compound; symmetry; system; method; remark; result; lab value
Pb2SnSTe2; P3m1, #156; under 1.5 GPa; CHGNet 0.3.0 (machine-learned potential); -; volume 30.5 Å³ per atom; -
Au2NiIn; I-4m2, #119; -; PBEsol; -; volume 16.1 Å³ per atom; -
HfZrS4; P2/m, #10; -; PET-MAD-S 1.6+D3(BJ) (machine-learned potential); -; "highest zone-centre vibration of the computed cell 343.0 cm⁻¹; energy of mixing from HfS2 and ZrS2 in the R-3m structure -1.001 meV/atom"; -
W3Mn; Cmmm; -; PBEsol+DMFT; -; calculated band gap 0.00 eV; -
Ga2TeSe; R3m, #160; biaxially strained by +1.5% in the (0001) plane; rev-vdW-DF2; -; volume 28.3 Å³ per atom; -
Cu2HgSnSe2Te2; Fmm2, #42; -; LDA; -; density of states within about 0.2 eV of the Fermi level 0.098 states/eV per atom; -
NiCu2; I4/mmm, #139; -2.4% [110] uniaxial strain; AM05; -; lowest optical phonon at the zone centre (negative if imaginary) 159.3 cm⁻¹; -
B4PAsSb2; R3m; -1% uniaxial strain along [11-20]; LDA; -; "energy relative to the unstrained cell 1.255 meV/atom; uniaxial stress, positive in tension -2.659 GPa"; -
RbBrF2; P63/mmc, #194; sheared by +1.5% between the [0001] and [1-100] axes; r2SCAN; -; "mean electronic relative permittivity 2.111; long-wavelength refractive index (mean over directions) 1.453"; -
SrCu3O4; Cmmm; -; HSE06; doubtful; largest spin moment on one atom 0.651 μB; -
A-type Y2O3; P-3m1, #164; biaxially strained by +1.6% in the (0001) plane; mBEEF; -; volume 13.9 Å³ per atom; unstrained Y2O3 (Ia-3): volume = 14.87 Å³/atom (diffraction)
HfSi2C3; Pmm2, #25; -; PET-OMAD-S (machine-learned potential); -; energy of formation -0.05 eV per atom; -